DFT results

| formula | space group | system | functional | remark | result | experimental value |
|---|---|---|---|---|---|---|
| Sc6Ga2O | Fm-3m | Sc_{Ga}^0 defect, 36-site supercell | DFT-r2SCAN | - | near-Fermi-level density of states (DOS, window half-width ≈ 0.4 eV) 0.934 states/eV per atom | - |
| PdNiF6 | R-3 | (11-20) surface, 9.8 Å film | PBEsol+U | - | maximum spin magnetic moment on a single atom 1.812 Bohr magnetons | - |
| Ca3Zn | Cmcm | Zn_{i}^0 defect, Ca-rich case, periodic cell with 24 atoms | AM05 | doubtful: it includes the strain energy of another functional's geometry | defect formation energy 0.40 eV | - |
| NbRhAu | I4mm | neutral Rh-on-Au antisite, 27-atom cell | DFT-r2SCAN | - | average displacement of first-nearest-neighbor atoms away from the defect site -0.067 Å; displacement d_max of the most displaced host atom 0.146 Å | - |
| SiO2 | C2/m | As substituting for Si (site 1 of 3), 1 in 12 | DFT-r2SCAN | - | net spin magnetisation per cell 1 Bohr magnetons; maximum spin magnetic moment on a single atom 0.233 Bohr magnetons | - |
| Sc3RhAu2 | P4/mmm | - | DFT-HSE06 | - | calculated Eg 0.00 eV | - |
| YRh2Zn2 | P4/mbm | (100) surface, thickness t = 18.0 Å | rev-vdW-DF2 | - | near-Fermi-level density of states (DOS, window half-width ≈ 0.2 eV) 0.399 states/eV per atom | - |
| KRh2P2 | I4/mmm | (100) surface, 7.8 Å film | WC | - | work function 4.16 eV | - |
| chalcopyrite AgGaS2 | I-42d | Ta substituting for Ga, 1 in 10 | r2SCAN-L | doubtful: it includes the strain energy of another functional's geometry | energy of substitution 1.48 eV | - |
| HgZnSe2 | I-42d | - | DFT-PBEsol | - | formation enthalpy -0.43 eV atom⁻¹ | - |
| TiWCoRu5Al4 | Pmm2 | - | PET-OMat-S (machine-learned potential) | - | average volume per atom 13.8 Å³ per atom | - |
| In4N2PAs | Cm | - | SOGGA11 | - | calculated Eg 0.00 eV | - |
| scheelite-type ScVO4 | I4_1/a | Cu_{V} defect, 1 in every 10 substituted | DFT (LDA) | doubtful | calculated max. energy gap near EF 1.770 eV | undoped ScVO4 (I41/amd): optical gap = 3.49 eV (77 K, lowest band of the luminescence excitation spectrum) |
| WMo9 | P4/mmm | - | SG4 | doubtful: it includes the strain energy of another functional's geometry | formation enthalpy 0.00 eV atom⁻¹ | - |
| YB2C | Pbam | S_{B} defect (next to 1 B and 2 C), 1 in every 16 substituted | DFT-r2SCAN | - | near-Fermi-level density of states (DOS, window half-width ≈ 0.4 eV) 0.210 states/eV per atom | - |
| Sb2Se2Te | R3m | - | rVV10 | - | lattice constant a 4.215 Å; c 29.30 Å | a = 4.112, c = 29.495 Å (diffraction) |
| LaZnAl2Si | I4mm | - | DFT-r2SCAN | - | lattice constant a 4.250 Å; c 10.74 Å | - |
| NbPd14Zn | P4/mmm | Li_{Pd} defect (site 1 of 5), 1 in every 28 substituted | DFT-PBEsol | - | energy of substitution -0.91 eV | - |
| MgCdS2 | P3m1 | Ag substituting for Cd (site 2 of 3), 1 in 9 | DFT-HSE06 | - | calculated max. energy gap near EF 2.513 eV; calculated HOMO-LUMO gap 0.000 eV | - |
| TiRhPdGa | I-4m2 | Pb_{Ga} defect, 1 in every 8 substituted | rMS-RPBEl | - | near-Fermi-level density of states (DOS, window half-width ≈ 0.4 eV) 0.557 states/eV per atom | - |
| Cs3IrH6 | Fm-3m | (110) surface, thickness t = 9.5 Å | DFT (LDA) | - | ionization energy 3.49 eV | - |
| Rb2PdH4 | P42/mnm | - | PET-OMAD-S (machine-learned potential) | - | average volume per atom 20.4 Å³ per atom | volume = 20.60 Å³/atom (diffraction) |
| Cs3RbTe2 | P-4m2 | neutral Cs vacancy (site 2 of 3), 24-atom cell | DFT-HSE06 | - | calculated max. energy gap near EF 2.325 eV; net spin magnetisation per cell 1 Bohr magnetons; maximum spin magnetic moment on a single atom 0.170 Bohr magnetons | - |
| Nb2W5 | R-3m | (0001) surface, thickness t = 6.4 Å | DFT-HSE06 | - | work function 4.28 eV | - |